Computed values

DFT-PBE predicts that LuAl3O6 [#146] (ε_biax = +1.5% in the (11-20) plane) has an electron effective mass of 0.36 m_e.

DFT-PBEsol gives ScGaN2 [#156] (sheared by +1.8% between the [11-20] and [0001] axes) an electron effective mass of 0.26 m_e.

SCAN gives Si5C3Ge2 [#119] (ε_biax = +1.6% in the (001) plane) a density of states within about 0.2 eV of the Fermi level of 0.182 states/eV per atom.

DFT-PBE predicts that SnTi2S6 [P-3m1] (remark: doubtful: it includes the strain energy of another functional's geometry) has a formation energy of -0.94 eV/atom.

DFT-HSE06 predicts that beta-copper(I) tetraiodomercurate(II) [#121] (ε_[110] = -2.4%, uniaxial) has a calculated band gap of 1.60 eV. In the lab, Cu2HgI4 (I-42m) shows a band gap of 1.96 eV (film, optical measurement).

DFT-r2SCAN predicts that a sheet of Ge2SbScSe5 (+1% biaxial strain in its plane) (remark: doubtful) has an electron affinity of 4.19 eV.

HSE06@PBE predicts that Si3Ge2Sn [#44] has a calculated smallest direct gap of 0.786 eV.

PET-OMAD-S (machine-learned potential) predicts that thallium bismuth sulfide (TlBiS2) [#166] has a volume of 26.1 Å³/atom. In experiments on it, the volume is 26.59 Å³/atom (295 K, diffraction).

SevenNet-0 (machine-learned potential) predicts that tetragonal magnesium fluoride has a lowest optical phonon at the zone centre (negative if imaginary) of 99.53 cm⁻¹.

PET-OMAD-S (machine-learned potential) gives Te4Se5 [#1] (P1 site ordering, fraction of unlike pairs = 67%) a volume of 27.5 Å³/atom.

DFT-HSE06 gives InGaAl2P4 [#160] (ε_biax = -1% in the (0001) plane) a calculated band gap of 1.82 eV.

PET-OMat-S (machine-learned potential) predicts that zirconium titanate (ZrTiO4) [#119] (ε_biax = -1% in the (001) plane) has an energy relative to the unstrained cell of 2.156 meV/atom and a mean in-plane stress, positive in tension of -2.573 GPa.

DFT-HSE06 gives TiPtSi [#62] (ε_biax = +1.6% in the (001) plane) a calculated smallest direct gap of 0.322 eV.

DFT-PBEsol gives La2CoO4 [#139] a lattice constant a of 3.767 Å, a lattice constant c of 12.66 Å, a density of 7.407 g/cm³, a mean distance to the nearest neighbour of 2.121 Å and a shortest distance from Co to another atom of 1.883 Å.

optB86b-vdW predicts that TaAl [P-6m2] (remark: without LO-TO splitting) has a highest zone-center phonon of 332 cm-1.

MACE-MPA-0 (machine-learned potential) predicts that ZrTiGe4O12 [#5] (sheared by +1.2% between the [001] and [010] axes) has an energy relative to the unstrained cell of 0.265 meV/atom and a shear stress of 0.500 GPa.